Computed values

Calculations on rock-salt RbF (on the r2SCAN structure) with r2SCAN with independent particles and r2SCAN's gap yield a high-frequency dielectric constant ε_∞ of 2.14. Experimentally, it has an electronic permittivity of 1.93. With AM05, we obtain for fluorite UO2 a G_iso of 97.5 GPa, an E (polycrystalline average) of 255 GPa, a polycrystalline Poisson's ratio ν of 0.306, a c11 of 398 GPa, a c12 of 129 GPa and a c13 of 129 GPa. Experiment gives it a shear modulus of 87 GPa (cubic, polycrystal, 293 K), a Young's modulus of 225 GPa (ceramic, 298 K, extrapolated to zero porosity), a Poisson's ratio of 0.3 (typical ceramic), a C11 of 396 GPa (fluorite, single crystal) and a C12 of 121 GPa (cubic, single crystal, 298 K). Calculations on tetragonal OsAl2 in I4/mmm with optB86b-vdW yield a volume of 13.9 Å3/atom. Calculations on rock-salt CsF in Fm-3m with vdW-DF3-opt2 yield a K_0 of 27 GPa. When it is measured, the bulk modulus is 23.5 GPa (NaCl structure, 298 K, adiabatic). Calculations on delta′-LiAl3 in Pm-3m with vdW-DF2 yield a G_iso of 35.0 GPa, an E (polycrystalline average) of 85.8 GPa, a polycrystalline Poisson's ratio ν of 0.226, a c11 of 116 GPa, a c12 of 20.2 GPa and a c13 of 20.2 GPa. Calculations on NaCl-type BaSe with r2SCAN0 yield a G_iso of 23.7 GPa, an E (polycrystalline average) of 59.2 GPa, a polycrystalline Poisson's ratio ν of 0.251, a c11 of 90.3 GPa, a c12 of 14.4 GPa and a c13 of 14.4 GPa. Calculations on hexagonal YAuGe in P63mc with rev-vdW-DF2 yield a longitudinal sound speed c_l of 4.05 km s⁻¹, a speed of sound (shear) of 2.15 km s⁻¹ and a Debye temp. of 259 K. As measured, it has a Debye temperature of 289 K (calorimetric, T^3 term of the low-temperature specific heat). With revPBE, we obtain for dolomite CaMg(CO3)2 a volume of 11.4 Å3/atom. In experiments on it, the volume is 10.67 Å³/atom (297 K, diffraction). With AM05, we obtain for karrooite (MgTi2O5) in Cmcm a c33 of 252 GPa, a c44 of 77.2 GPa and a c66 of 51.6 GPa. With HSE06+D3, we obtain for monoclinic AuTeI in P21/c a cell parameter a of 6.903 Å, a unit-cell edge length b of 7.438 Å, a unit cell dimension c of 7.348 Å and a ∠(a, c) of 105.38 degrees. As measured, it has a = 7.313, b = 7.624, c = 7.255 Å (crystal structure determination, on the paper's own axes). Calculations on B3 MgS with HSE yield a volume of 22.7 Å3/atom. As measured, MgS (Fm-3m) has a volume of 17.61 Å³/atom (diffraction). With BLYP, we obtain for orthorhombic La3Ni in Pnma an E_f of -0.26 eV/atom. In the lab, it shows a formation enthalpy of -52.1 kJ/mol, or -0.135 eV/atom.